Crystal; Space group; System; Functional; Remark; Result; expt.
AgNiTe2; R-3m; neutral O interstitial, 28-atom cell; DFT (LDA); -; DOS near E_F (about ±0.4 eV) 0.542 states/eV per atom; -
rhombohedral PdPtCo3; R3m; -; DFT-PBEsol; -; "C13 135.0 GPa; C33 415.1 GPa; C44 94.62 GPa; largest local magnetic moment (spin contribution) 1.908 Bohr magnetons; Poisson's ratio (Hill) 0.292; isotropic aggregate V_P 5.520 km s⁻¹"; -
monoclinic IrSiTe(001) surface; P21/c; 11.6 Å slab; HLE17; -; vacuum work function 5.55 eV; -
orthorhombic PdNi3Pt4Mg; Fmm2; -; DFT-PBEsol; -; "E_mix (ref. MgPt4Pd4 and MgPt4Ni4, both I4/mmm) 8.266 meV atom⁻¹; Poisson's ratio (Hill) 0.317; isotropic aggregate V_P 4.662 km s⁻¹; S-wave velocity of the polycrystalline material 2.413 km s⁻¹; θ_D from elastic constants 337.6 K"; -
monoclinic InZnAgSe3; Cm; substitutional Cd impurity at the In site (Cd_In), 1 out of 6; DFT-r2SCAN; -; "lattice constant a 13.95 Å; cell parameter along the b axis 4.114 Å; lattice constant c 6.055 Å; mean dopant–neighbour distance over the 4 closest atoms 2.637 Å; change in cell volume per atom -0.288 %"; -
orthorhombic Pt4La3Ge4; Immm; -; WC; -; DOS near E_F (about ±0.4 eV) 0.660 states/eV per atom; -
monoclinic Al2Ga6P3As5; Pm; neutral Ga on the Al site (Ga_Al) (site 1 of 2), 32 atoms per supercell, pure elements as reference; r2SCAN+D3(BJ); -; formation energy 0.32 eV; -
double perovskite Sr2AlTaO6; Fm-3m; Mn substituting for Ta, 1 in 4; DFT-r2SCAN; doubtful: the moment doesn't fit the electron count, so bands are partly filled on this k-mesh; "net μ_spin per cell 3.334 Bohr magnetons; largest local magnetic moment (spin contribution) 2.767 Bohr magnetons"; -
tetragonal NiVBaAs2(100) surface; I-4m2; 7.9 Å slab; DFT-PBEsol; -; vacuum work function 3.62 eV; -
rhombohedral Al9Cu4Pt2; R3; -; WC; -; DOS near E_F (about ±0.4 eV) 0.233 states/eV per atom; -
ZnLa8; -; film with its surfaces parallel to the (110) planes, parent-cubic {100} orientation, with a thickness of about 8 Å; DFT-PBEsol; -; "lattice constant a 4.947 Å; cell parameter along the b axis 15.06 Å; average distance from each atom to its closest neighbor 3.260 Å; distance between the outermost atomic planes 4.488 Å"; -
tetragonal BiSn5Y8; I-4; neutral H interstitial (H_i), calculated in a cell of 28 atoms; BLYP; -; DOS near E_F (about ±0.4 eV) 0.604 states/eV per atom; -
monoclinic In2ZnMg5; C2/m; neutral Zn vacancy defect (Vac_Zn), calculated in a cell of 32 atoms; DFT-PBEsol; -; DOS near E_F (about ±0.4 eV) 0.381 states/eV per atom; -
Sn3GeSi6; Cm; Ga substituting for Sn (site 1 of 3), 1 in 9; PET-OMAD-S (machine-learned potential); -; substitution energy E_sub -0.20 eV; -
ZrRuGe; Pnma; -; DFT-r2SCAN; -; "lattice constant a 6.528 Å; cell parameter along the b axis 4.169 Å; lattice constant c 7.412 Å; crystallographic density D_x 8.722 g cm⁻³; average distance from each atom to its closest neighbor 2.609 Å; mean nearest-neighbour (NN) distance of ruthenium for a coordination number of 4 2.505 Å"; -
tetragonal PtMg2SrGe; I4mm; substitutional In impurity at the Mg site (In_Mg), 1 out of 10; HISS; -; DOS near E_F (about ±0.4 eV) 0.298 states/eV per atom; -
orthorhombic AlAu2(001) surface; Pnma; 8.9 Å slab; DFT-HSE06; doubtful; vacuum work function 4.69 eV; -
rhombohedral Al6InSb7; R3m; -; PET-OMAD-S+D3(BJ) (machine-learned potential); -; "C44 23.54 GPa; Poisson's ratio (Hill) 0.286; Vickers hardness (empirical model) 4.061 GPa"; -
tetragonal Ga2Ni5Co; I4/mmm; -; DFT-PBEsol; -; "crystallographic density D_x 9.278 g cm⁻³; average distance from each atom to its closest neighbor 2.493 Å; lattice constant a 4.986 Å; lattice constant c 7.083 Å; mean nearest-neighbour (NN) distance of cobalt for a coordination number of 12 2.497 Å; mean nearest-neighbour (NN) distance of nickel for a coordination number of 12 2.497 Å"; -
KLaS2; R-3m; (11-20) surface, 8.5 Å film; HSE12s; -; computed band gap 3.44 eV; KLaS2 (R-3m): band gap 3.82 eV (doped, band edge in photoluminescence excitation)
monoclinic BiPd4Pt; C2/m; -; DFT-PBEsol; -; bulk modulus B 180 GPa; -
rhombohedral Zn6MgS6Se; R3m; neutral O interstitial (O_i), calculated in a cell of 42 atoms; vdW-DF3-opt1; -; "computed maximum gap around the Fermi energy 1.560 eV; computed gap between the highest occupied and lowest unoccupied levels 1.560 eV"; -
natisite-type TiNa2GeO5; -; substitutional In impurity at the Ge site (In_Ge), 1 out of 4; DFT-HSE06; -; "computed maximum gap around the Fermi energy 4.819 eV; computed gap between the highest occupied and lowest unoccupied levels 0.000 eV; net μ_spin per cell 1 Bohr magnetons; largest local magnetic moment (spin contribution) 0.113 Bohr magnetons"; -
trigonal CrNa3Cl6; P-31c; substitutional Br impurity at the Cl site (Br_Cl), 1 out of 24; MS1; -; "net μ_spin per cell 12 Bohr magnetons; largest local magnetic moment (spin contribution) 2.914 Bohr magnetons"; -
Sc2Te3; R-3c; (0001) surface, 6.6 Å film; DFT-HSE06; -; ionization potential 5.20 eV; -
trigonal Zn3Ti9C2N; P-3m1; -; SG4; doubtful: it includes the strain energy of another functional's geometry; E_mix (ref. Ti3ZnN and Ti3ZnC, both Pm-3m) -2.129 meV atom⁻¹; -
Ca2ScAg3; P4/mmm; -; PET-OMAD-S (machine-learned potential); -; "C44 27.91 GPa; Poisson's ratio (Hill) 0.298"; -
orthorhombic AuPt3La; Imm2; -; DFT-HSE06; -; "DOS near E_F (about ±0.4 eV) 0.505 states/eV per atom; Γ-point frequency of the computational cell's topmost phonon branch 189.7 1/cm"; -
BaO2; Pnma; -; DFT-HSE06; -; "threshold energy for strong absorption (10 per micrometer) 5.148 eV; reflectance at 589 nm 8.007 %; index of refraction at 589 nm 1.789; absorption index k at 589 nm 0.000; index of refraction at 193 nm 1.889; absorption index k at 193 nm 0.248"; BaO2 (I4/mmm): refractive index 1.775 (at 589 nm, middle principal value)
tetragonal PdRhLa4; P4/mcc; -; HSEsol; -; computed band gap 0.00 eV; -
tetragonal Sn2Pd4La(101) surface; I4/mcm; 8.8 Å slab; DFT-r2SCAN; -; "average distance from each atom to its closest neighbor 2.691 Å; extent of the slab's atomic coordinates along the surface normal 8.130 Å; shortest nearest-neighbor distance 2.609 Å"; -
orthorhombic CuLi4NBr2(100) surface; Immm; 5.5 Å slab; HISS+SOC; -; ionization potential 3.77 eV; -